Calculations on Ti4Nb5O9 (space group Pmmm) with r²SCAN yield an atomic volume of 11.9 Å^3/atom.
With r2SCANh, we obtain for LiScO2 (space group I41/amd) an atomic volume of 10.1 Å^3/atom.
With r2SCAN+U, we obtain for FeB₂O₃F₂ (space group P2/c, monoclinic) an atomic volume of 9.7 Å^3/atom.
With r2SCAN+rVV10, we obtain for KSbSe₂ (space group Pm, monoclinic) an atomic volume of 30.5 Å^3/atom. Measurements on KSbSe2 (P-1) find a volume of 30.48 Å³/atom (diffraction).
With r²SCAN, we obtain for TiFe₂P₂ (space group Pnma, orthorhombic) an atomic volume of 11.9 Å^3/atom.
With GGA-PBE, we obtain for Hf3TaC4 (space group Pm-3m) an atomic volume of 12.2 Å^3/atom.
Calculations on Ag₂TeSe₂S (space group Cc, monoclinic) with HSEsol yield an atomic volume of 24.5 Å^3/atom.
With r²SCAN, we obtain for La2CuAs2 (space group P63/mmc) an atomic volume of 24.5 Å^3/atom.
With r2SCAN+rVV10, we obtain for FeBrCl (space group P6₃mc, hexagonal) an atomic volume of 23.0 Å^3/atom.
Calculations on LiTi₂S₄ (space group P3̄m1, trigonal) with r²SCAN yield an atomic volume of 17.7 Å^3/atom.
Calculations on ScMoF₆ (space group P4/mmm, tetragonal) with GGA-PBE yield an atomic volume of 17.0 Å^3/atom.
Calculations on Ca₂CoNiSi₆ (space group Amm2, orthorhombic) with r²SCAN yield an atomic volume of 16.7 Å^3/atom.